Calculated properties

Crystal  Space group  Case  Functional  Remark  Result  observed
(11-20) CuGeAsSe surface  No. 160  5.9 Å thin film  r2SCAN  -  mean distance to the nearest neighbour 2.374 Å; distance between the film's outermost nuclei 4.443 Å; shortest distance between two atoms 2.340 Å  -
HgZn3STe3  Amm2  -  mBEEF  -  hole mass (harmonic mean over directions) 0.165 m_e  -
Rb5Cl4I  I4/mmm  -  r2SCAN+rVV10  -  calculated smallest direct gap 4.457 eV  -
CoTi2S4  C2/m  (010) surface, 6.6 Å film  PBEsol  -  work function 4.9 eV  -
Ni-Ag-Cu-Al compound Ni2Ag2Cu2Al9  No. 156  neutral vacancy on the Al sublattice (V_Al) (site 6 of 9), 45-atom supercell, referenced to the pure elements  HSE06  doubtful: it includes the strain energy of another functional's geometry  formation energy 1.5 eV  -
iron aluminum silicide (Fe3Al2Si3)  No. 2  C at the Si position (C_Si) (6-fold site), 1-in-12 replacement  r2SCAN+rVV10  -  calculated widest gap near the Fermi level 0.356 eV; calculated gap between filled and empty levels 0.356 eV  undoped Fe3Al2Si3 (P-1): band gap = 0.18 eV (polycrystal, Arrhenius plot of resistivity)
potassium manganese chloride  No. 2  neutral vacancy on the Cl sublattice (V_Cl) (site 3 of 3), 30-site supercell  HSE06  -  calculated widest gap near the Fermi level 3.438 eV; calculated gap between filled and empty levels 1.185 eV; net spin moment of the cell 1 μB; largest spin moment on one atom 4.465 μB  -
Sr-Cu-Sn compound SrCuSn2  No. 63  (0 0 1) surface, 4.5 Å thin film  SOGGA  -  work function 3.7 eV  -
Nb-W-Mo compound NbW5Mo2  No. 12  neutral Nb on the W site (Nb_W) (next to 2 Nb and 6 W), 24-site supercell  LDA  -  density of states within about 0.4 eV of the Fermi level 0.479 states/eV per atom  -
Ta2CrS5Se  Cm  sheet, 2 layers  rVV10  doubtful  work function 5.9 eV  -
Hf-Zr-Ag compound HfZr2Ag  No. 123  (1 1 0) surface, 8.9 Å thin film  HSE06  -  work function 3.9 eV  -
scandium bismuth telluride (Sc5BiTe4)  No. 71  (0 1 0) surface, 8.8 Å thin film  HSE06  -  work function 3.2 eV  -
Mg2Si  P4/nmm  (100) surface, 8.3 Å film  PBEsol  -  density of states within about 0.2 eV of the Fermi level 0.225 states/eV per atom  -
Mn-Fe-Al compound Mn2Fe3Al4  No. 164  -  PBEsol  without LO-TO splitting  highest zone-center phonon 392 cm-1  -
zirconium telluride (Zr3Te2)  No. 139  neutral vacancy on the Te sublattice (V_Te), 25-atom host supercell, Zr-rich regime  PET-MAD-S 1.6 (machine-learned potential)  doubtful: it includes the strain energy of another functional's geometry  formation energy 1.1 eV  -
low quartz (silica)  -  neutral vacancy on the O sublattice (V_O), 27-site supercell  PBEsol  -  calculated widest gap near the Fermi level 5.440 eV; calculated gap between filled and empty levels 5.440 eV  undoped SiO2 (quartz, P3121): band gap = 9.0 eV (approximate)
W2TiVO8  Pmm2  neutral V interstitial, 24-atom cell  r2SCAN  -  largest spin moment on one atom 2.341 μB  -
Ir-Au-Zn compound IrAu2Zn6  No. 12  -  PBEsol  -  volume 14 Å³/atom  -
yttrium scandium nitride (Y5ScN6)  No. 12  -  PET-MAD-S 1.6 (machine-learned potential)  -  bulk modulus 150 GPa  -
CdHg2STe2  Cmc21  (100) surface, 13.3 Å film  HSE06  -  ionization potential 5.8 eV  -
wurtzite-stannite CZTS  -  Te at the S position (Te_S) (site 1 of 3), 1-in-16 replacement  optB86b-vdW  doubtful: it includes the strain energy of another functional's geometry  substitution energy 1.1 eV  -
Y6GaSn2  P-62m  (10-10) surface, 7.1 Å film  r2SCAN  -  density of states within about 0.2 eV of the Fermi level 1.265 states/eV per atom  -
titanium cobalt nickel silicide (Ti2CoNi2Si10)  No. 166  neutral vacancy on the Si sublattice (V_Si) (next to 3 Ni, 6 Si and 1 Ti), 45-atom supercell, referenced to the pure elements  PBEsol  -  formation energy 1.9 eV  -
LiCuZnHfS4  No. 16  -  LDA (VWN)  -  calculated band gap 1.2 eV  -